Simulation summary

orthorhombic ordered Ga0.5Al0.5P0.5Sb0.5 in Pmm2, orthorhombic, +2% biaxial strain in the (010) plane by SCAN0 => calculated smallest valence-to-conduction band gap at the same k-point 1.528 eV
In2SbP in Cm by r²SCAN+D4+SOC (remark: doubtful: it includes the strain energy of another functional's geometry) => ΔE_mix vs. P63mc InSb and P63mc InP 53.70 meV atom⁻¹
La4ZnIn in P4/mmm by PET-MAD-S 1.6 (machine-learned potential) (remark: without LO-TO splitting) => top zone-centre optical mode 116 cm-1
hexagonal Ti4ZnC2S in P-6m2, hexagonal by r²SCAN+SOC => average DOS within approximately ±0.2 eV of the Fermi level 0.459 states/eV per atom
rhombohedral CaZrN2 in R-3m, rhombohedral by r²SCAN => V/N 13.3 Å³ per atom
tetragonal ordered MgS0.4Te0.6 in I-4m2, tetragonal, +3.6% shear strain between [110] and [001] by BLYP => calculated smallest valence-to-conduction band gap at the same k-point 2.099 eV
BaCa2Bi2 in P-3m1 by PBEsol => formation enthalpy -0.94 eV per atom
orthorhombic iodine(III) fluoride in Cmc21, orthorhombic by rVV10 (remark: doubtful: the cell's symmetry or starting geometry may have kept it from a lower structure) => V/N 17.3 Å³ per atom
NaBiSe2 in R3m by PBEsol => Debye temperature from elastic constants 186.6 K
orthorhombic Ag2SiS2Te in Imm2, orthorhombic by PBEsol => polycrystalline transverse sound velocity 1.805 km/s, Debye temperature from elastic constants 211.5 K
MnCoNi10 in C2/m by optB88-vdW => average DOS within approximately ±0.4 eV of the Fermi level 1.302 states/eV per atom, electron spin polarization in an energy window around EF -45.14 %, largest atomic spin magnetic moment 3.146 μ_B
tetragonal SrLa2Au in P4mm, tetragonal by PET-OMat-S (machine-learned potential) (remark: without LO-TO splitting) => top zone-centre optical mode 107 cm-1
rhombohedral BaSrSbI in R3m, rhombohedral by PBEsol (remark: without LO-TO splitting) => top zone-centre optical mode 125 cm-1
Sr2Na2NiO2Se2 in I4/mmm by PBEsol (remark: without LO-TO splitting) => top zone-centre optical mode 413 cm-1
NiO in R-3m by PBEsol => calculated energy gap 0.72 eV; vs observed: band gap 4.0 eV (powder, O K-edge x-ray emission and absorption)
rhombohedral ScY2P in R-3m, rhombohedral by PBEsol => bulk modulus B 49 GPa
cubic MgZrAuAg in F-43m, cubic by MS-PBEl => average DOS within approximately ±0.2 eV of the Fermi level 0.445 states/eV per atom, avg. Fermi velocity vF 5.338 10⁵ m/s
orthorhombic Sn2Ge5C in Cmm2, orthorhombic, +0.8% biaxial strain in the (100) plane by GFN1-xTB (tight binding) (remark: without LO-TO splitting) => top zone-centre optical mode 426 cm-1
tetragonal YScAg in I4mm, tetragonal by PBEsol (remark: without LO-TO splitting) => top zone-centre optical mode 169 cm-1
trigonal La3YS6 in P3m1, trigonal by MACE-MPA-0 (machine-learned potential) => lowest ω_opt(Γ) (< 0 if imaginary) 47.26 cm-1
orthorhombic ScV2N in Cmmm, orthorhombic by r²SCAN => V/N 13.1 Å³ per atom
GaS in Fmm2 by HSE06+D3 => lowest ω_opt(Γ) (< 0 if imaginary) 72.57 cm-1
Ta2TiMo9 in Immm by vdW-DF-C09 => calculated energy gap 0.00 eV
cubic Ti2AgGa in Fm-3m, cubic by PET-MAD-S 1.6 (machine-learned potential) => V/N 16.4 Å³ per atom